DFT results

zincblende ZnTe, (110) in-plane biaxial strain of +1%
functional: WC
V/N: 29.1 Å^3/atom
experimental value: unstrained ZnTe (F-43m): volume 28.22 Å³/atom (diffraction)

HfVSi4 in No. 38
functional: PET-OMAD-S (machine-learned potential)
V/N: 14.3 Å^3/atom

PbSn4Se5 in No. 139
functional: vdW-DF-C09
V/N: 27.6 Å^3/atom

rock-salt SrTe in Fm-3m
functional: DFT-LDA
V/N: 35.0 Å^3/atom

delafossite CuInO2 in No. 166, (11-20) in-plane biaxial strain of +1.6%
functional: DFT (PBEsol)
V/N: 13.9 Å^3/atom
experimental value: unstrained CuInO2 (R-3m): volume 13.60 Å³/atom (diffraction)

CaHfLi2Sn4 in No. 123
functional: DFT (PBEsol)
V/N: 21.9 Å^3/atom

lithium formate monohydrate (LiCH3O3), (001) in-plane biaxial strain of -1%
functional: PBE+D3(BJ)
V/N: 9.5 Å^3/atom

TiB in Pnma, +2% biaxial strain in the (100) plane
functional: DFT (PBE)
V/N: 11.0 Å^3/atom
experimental value: unstrained TiB (Pnma): volume 10.67 Å³/atom (diffraction)

Sr2MgWO6 in No. 127
functional: MACE-MPA-0 (machine-learned potential)
V/N: 13.1 Å^3/atom

La2SSe2 in P-6m2, +1.2% biaxial strain in the (10-10) plane
functional: DFT (PBE)
V/N: 35.5 Å^3/atom

Ba2ZrPbO6 in No. 225, (001) in-plane biaxial strain of -2%
functional: DFT (PBE)
V/N: 15.3 Å^3/atom

ordered Hg0.25Zn0.75S in No. 156
functional: Stillinger-Weber (force field)
V/N: 21.1 Å^3/atom

YBiAl2O6 in No. 121
functional: DFT (r2SCAN)
V/N: 10.4 Å^3/atom

bcc Co
functional: DFT (PBE)
V/N: 11.1 Å^3/atom
experimental value: Co (Fm-3m): volume 11.13 Å³/atom (291 K, diffraction)

SiGe3 in P-4m2, -2% biaxial strain in the (001) plane
functional: DFT (PBEsol)
V/N: 21.5 Å^3/atom

ZrVN2 in No. 166
functional: PET-OMat-S (machine-learned potential)
V/N: 10.5 Å^3/atom

W2Se3Te in P3m1, P3m1 order with 20% unlike pairs
functional: PET-OMat-S+D3(BJ) (machine-learned potential)
V/N: 21.0 Å^3/atom

ReMoO6 in No. 25
functional: DFT (PBEsol)
V/N: 13.5 Å^3/atom

KLi2F3 in No. 71, at 4.5 GPa
functional: r2SCAN+D3(BJ)
V/N: 10.9 Å^3/atom

ordered Hg0.5Zn0.5S in No. 8, (010) in-plane biaxial strain of +1.5%
functional: PBEsol+D3(BJ)
V/N: 22.1 Å^3/atom

CuRh2O4 in No. 227
functional: DFT (PBEsol)
V/N: 10.9 Å^3/atom
experimental value: CuRh2O4 (I41/amd): volume 10.76 Å³/atom (295 K, diffraction)

beta-Sn3N4 in P63/m
functional: DFT (PBEsol)
V/N: 16.6 Å^3/atom

Fe2Au3Ni3 in Pmmm
functional: DFT-LDA
V/N: 13.0 Å^3/atom

ordered TiVW0.5Mo0.5 in No. 12
functional: SevenNet-0 (machine-learned potential)
V/N: 16.1 Å^3/atom

Mg2Pb in Fm-3m, at 8 GPa
functional: MS2
V/N: 23.0 Å^3/atom
experimental value: Mg2Pb (Fm-3m) at ambient pressure: volume 26.38 Å³/atom (293 K, diffraction)

VMoN2 in P4/mmm
functional: DFT-LDA
V/N: 9.1 Å^3/atom

VWCN in No. 160, ε_[0001] = -1%, uniaxial
functional: DFT (r2SCAN)
V/N: 9.8 Å^3/atom

ordered Sn1.5Ge0.5C in No. 156, at 6 GPa
functional: r2SCAN+rVV10
V/N: 18.4 Å^3/atom

Pd4PtGe in P-6m2
functional: MACE-MPA-0 (machine-learned potential)
V/N: 15.6 Å^3/atom

monoclinic Ni4B3, (100) in-plane biaxial strain of -2%
functional: CHGNet 0.3.0 (machine-learned potential)
V/N: 8.4 Å^3/atom
experimental value: unstrained Ni4B3 (C2/c): volume 8.52 Å³/atom (diffraction)

galena (PbS) in No. 225, starting from the R3m structure
functional: MACE-MPA-0 (machine-learned potential)
V/N: 27.3 Å^3/atom
experimental value: volume 26.06 Å³/atom (250 K, diffraction)

alpha-cristobalite SiO2 in P41212
functional: DFT (PBEsol)
V/N: 12.7 Å^3/atom
experimental value: volume 14.27 Å³/atom (diffraction)